Computed values

| Formula | Symmetry | Case | measured | Theory | Remark | Result |
|---|---|---|---|---|---|---|
| AlNb3C | No. 221 | - | - | PBEsol | - | minimum optical phonon frequency ω_min at the Γ point (imaginary modes negative) 168.7 cm-1 |
| Ta2GaGe | R3m | - | - | AM05 | doubtful: it includes the strain energy of another functional's geometry | enthalpy of formation -0.11 eV/atom |
| SrAsH | No. 160 | - | - | WC | - | directionally averaged hole effective mass (harmonic mean) 0.233 m_0 |
| CdPb3S2Se2 | No. 160 | shear strain of +2.4% between the [11-20] and [1-100] directions | - | HSE06 | - | calculated electronic band gap 0.98 eV |
| Li3PTe4 | No. 121 | - | - | r2SCAN+D3(BJ) | without LO-TO splitting | ω_max(Γ) 384 cm-1 |
| ordered Mg0.4Cd0.6S0.6Se0.4 | No. 160 | biaxially strained by +1.5% in the (0001) plane | - | PET-MAD-S 1.6+D3(BJ) (machine-learned potential) | - | E_strain 3.370 meV/atom; average in-plane stress (tensile positive) 1.398 GPa |
| BaZrO3 | R-3c | - | BaZrO3 (Pm-3m): volume = 14.73 Å³/atom (diffraction) | PBEsol | - | cell volume per atom 14.6 Å³/atom |
| ordered Na0.5Li0.5RbS | No. 5 | - | - | PBEsol | doubtful | directionally averaged hole effective mass (harmonic mean) 0.871 m_0 |
| AlPd2Mg2 | No. 71 | - | - | HSE06 | - | enthalpy of formation -0.77 eV/atom |
| PdSe2 (palladium diselenide) | No. 14 | at a pressure of 3 GPa | PdSe2 (Pbca) at ambient pressure: volume = 21.20 Å³/atom (diffraction) | PBEsol | - | cell volume per atom 19.5 Å³/atom |
| Ti2Se3 | No. 167 | (0001) biaxial strain, ε_∥ = +1%, ε_⊥ = 0 | - | HSE06 | doubtful | calculated direct band gap 1.010 eV |
| tetradymite (Bi2Te2S) | R-3m | +2.4% shear strain between [11-20] and [0001] | unstrained Bi2Te2S (R-3m): band gap = 0.22 eV (polycrystal, from the Seebeck coefficient against temperature) | B3LYP | - | calculated direct band gap 1.146 eV |
| CoCr2 | No. 227 | biaxially strained by -0.5% in the (111) plane | - | MEAM (force field) | without LO-TO splitting | ω_max(Γ) 809 cm-1 |
| Ag2Au | I4/mmm | +2% biaxial strain in the (001) plane | - | EAM (force field) | without LO-TO splitting | ω_max(Γ) 151 cm-1 |
| Au3TaTe4 | P-43m | - | - | LDA | - | C44 17.14 GPa; Poisson's ratio (Hill) 0.267; polycrystalline longitudinal sound velocity 2.510 km/s; isotropic aggregate V_S 1.414 km/s; θ_D^el 153.0 K |
| Ga2CuIr2FeTi2 | No. 115 | - | - | r2SCAN | - | ρ_calc 11.30 g/cm³; mean distance to the closest neighbouring atom 2.592 Å; a-axis lattice constant 4.241 Å; lattice constant c 6.038 Å; average Fe-site bond length (8 nearest neighbors) 2.597 Å |